Simulation summary

When a sheet of WMoSe3Te (+1.5% uniaxial strain along a shortest lattice vector, other dimensions held) is calculated with GGA-PBEsol (remark: doubtful), the electron affinity is 4.0 eV. When rock salt silicon carbide is calculated with LDA, the volume is 8 Å³ per atom. When SiC (R3m) is measured, the volume is 10.33 Å³/atom (diffraction). We ran revPBE on PbCdTe2 (R3m) and found that its hole mass (harmonic mean over directions) is 0.572 m_e. When WC-type tantalum monocarbide (P$\bar{6}$m2, No. 187) is calculated with GGA-PBEsol, the bulk modulus is 310 GPa. Experiment gives TaC (Fm-3m) a bulk modulus of 330 GPa (298 K, isothermal). We ran PET-MAD-S 1.6 (machine-learned potential) on the rhodium iridium oxide RhIrO$_4$ (Cmmm, No. 65) (biaxially strained by -2% in the (100) plane) and found that its volume is 10 Å³ per atom. When TiMoRu$_3$Co$_3$ intermetallic (P4mm, No. 99) is calculated with GGA-PBEsol, the density of states within about 0.2 eV of the Fermi level is 1.138 states/eV per atom. When Sr$_2$Pd$_2$In intermetallic (C2/c, No. 15) (under uniaxial strain of -0.8% in the [001] direction) is calculated with PET-OMat-S (machine-learned potential), the volume is 26 Å³ per atom. When unstrained Sr2Pd2In (C2/c) is measured, the volume is 25.54 Å³/atom (diffraction). When InGa3Te4 (P3m1) (on the lattice of InGa3Se4) is calculated with PET-OMat-S+D3(BJ) (machine-learned potential), the shear modulus (Hill average) is 23.77 GPa, the Young's modulus (Hill average) is 63.62 GPa, the elastic constant C11 is 98.62 GPa, the elastic constant C12 is 45.33 GPa, the elastic constant C13 is 45.76 GPa and the elastic constant C33 is 121.9 GPa. When the cobalt nickel germanide Co$_4$NiGe (P$\bar{6}$m2, No. 187) is calculated with MS2, the density of states within about 0.2 eV of the Fermi level is 0.841 states/eV per atom, the spin polarisation near the Fermi level is -49.27 % and the largest spin moment on one atom is 1.844 μB. When GeZrO$_4$ (P$\bar{4}$m2, No. 115) is calculated with GGA-PBE, the volume is 11 Å³ per atom. When GeZrO4 (I41/a) is measured, the volume is 10.41 Å³/atom (diffraction). We ran GGA-PBEsol on Al$_2$PAs (P$\bar{4}$m2, No. 115) (applied [100]–[001] shear of +5.4%) and found that its energy relative to the unstrained cell is 10.81 meV/atom and its shear stress is 2.955 GPa. We ran GGA-PBE on zirconium silicon telluride (ZrSiTe) (P4/nmm, No. 129) (remark: doubtful: it relaxed to a cell whose proportions differ from the given one's by over 8%) and found that its density of states within about 0.2 eV of the Fermi level is 0.250 states/eV per atom. We ran HSE06@PBE on the barium calcium zirconium oxide BaCaZr$_2$O$_6$ (P4/mmm, No. 123) (pressurized to 5 GPa) and found that its computed band gap is 5.2 eV. When Ge$_2$Bi$_2$Te$_5$ (R3m, No. 160) ((0001) plane strained biaxially by +1%, remaining dimensions unchanged) is calculated with rev-vdW-DF2, the mean distance to the nearest neighbour is 3.001 Å, the shortest distance from Te to its first shell of neighbours is 2.862 Å and the longest distance from Te to its first shell of neighbours is 3.300 Å. We ran HSE06@PBE on trigonal GST-225 (under uniaxial strain of -1% in the [11$\bar{2}$0] direction) and found that its computed smallest direct gap is 0.441 eV. When unstrained Ge2Sb2Te5 (hexagonal, P-3m1) is measured, the optical gap is 0.5 eV. We ran SevenNet-0 (machine-learned potential) on the sodium silver fluoride Na$_2$AgF$_4$ (Cmmm, No. 65) and found that its lowest optical phonon at the zone centre (negative if imaginary) is -96.41 cm⁻¹. We ran PBEsol+D3(BJ) on the potassium indium selenide KInSe$_2$ (I$\bar{4}$2d, No. 122) (biaxially strained by +2% in the (001) plane) and found that its mean electron effective mass is 0.26 electron masses. When Zn$_4$Se$_2$STe (Pm, No. 6) (biaxially strained by +1.5% in the (010) plane) is calculated with GGA-PBEsol, the longest distance from S to its first shell of neighbours is 2.415 Å and the strain normal to the (010) plane is -1.056 %. When the hafnium molybdenum phosphide HfMoP$_2$ (Imm2, No. 44) (under uniaxial strain of -2.4% in the [001] direction) is calculated with GGA-PBE, the lattice constant a is 3.280 Å, the lattice constant b is 3.448 Å, the lattice constant c is 11.30 Å, the density is 8.742 g/cm³, the mean distance to the nearest neighbour is 2.502 Å and the shortest distance from Hf to its first shell of neighbours is 2.580 Å. We ran SevenNet-0+D3(BJ) (machine-learned potential) on the lead scandium zirconium oxide PbSc$_2$ZrO$_6$ (P4/mmm, No. 123) and found that its lowest optical phonon at the zone centre (negative if imaginary) is -277.2 cm⁻¹. When the tin lead silicide SnPb$_3$Si (R3m, No. 160) is calculated with LDA, the density of states within about 0.2 eV of the Fermi level is 0.196 states/eV per atom. We ran GGA-PBEsol on PtCo$_3$SiS$_2$ (R$\bar{3}$m, No. 166) and found that its volume is 13 Å³ per atom. We ran PET-OMat-S (machine-learned potential) on the cobalt palladium nickel germanide CoPdNi$_2$Ge$_4$ (Pm, No. 6) (under uniaxial strain of +0.75% in the [100] direction) and found that its volume is 14 Å³ per atom. We ran GGA-PBEsol on Heusler MnCo$_2$Si (Fm$\bar{3}$m, No. 225) (at the lattice parameters of MnCo$_2$Ge) and found that its net magnetic moment is 1.2 μB per atom. In the lab, unstrained MnCo2Si (Fm-3m) shows a saturation moment per atom of 1.27 μB (ground state). When W$_2$S$_3$Te (P3m1, No. 156) is calculated with PBE0@PBE, the computed band gap is 1.7 eV. When Nb8Ni2SnSi (P422) is calculated with RPBE (remark: doubtful: it includes the strain energy of another functional's geometry), the formation energy is -0.2 eV per atom. When the sodium lithium tantalum sulfide NaLiTa$_2$S$_6$ (Cmmm, No. 65) is calculated with GGA-PBEsol, the formation energy is -0.9 eV per atom. We ran SCAN on the platinum zinc oxide PtZnO$_2$ (P4/nmm, No. 129) ((001) plane strained biaxially by -2.25%, remaining dimensions unchanged) and found that its computed band gap is 1.4 eV. When GaAlNAs (P3m1) (+4.5% uniaxial strain along [1-100]) is calculated with GGA-PBEsol, the lattice constant a is 3.667 Å, the lattice constant c is 5.959 Å, the density is 4.603 g/cm³, the mean distance to the nearest neighbour is 2.048 Å, the shortest distance from As to its first shell of neighbours is 2.354 Å and the longest distance from As to its first shell of neighbours is 2.442 Å. We ran PET-OMAD-S (machine-learned potential) on In$_{10}$GaPb intermetallic (C2, No. 5) and found that its shear modulus (Hill average) is 4.68 GPa, its Young's modulus (Hill average) is 13.52 GPa, its Poisson's ratio (Hill average) is 0.445, its longitudinal speed of sound in a polycrystal is 2.479 km/s, its transverse speed of sound in a polycrystal is 0.778 km/s and its elastic Debye temperature is 89.59 K. When the indium gallium phosphide InGa$_3$P$_4$ (Cm, No. 8) (biaxially strained by +3.6% in the (100) plane) is calculated with HSE06@PBE, the computed band gap is 1.3 eV. When the cobalt nickel fluoride CoNiF$_6$ (P4$_2$nm, No. 102) is calculated with PBE+U, the volume is 12 Å³ per atom.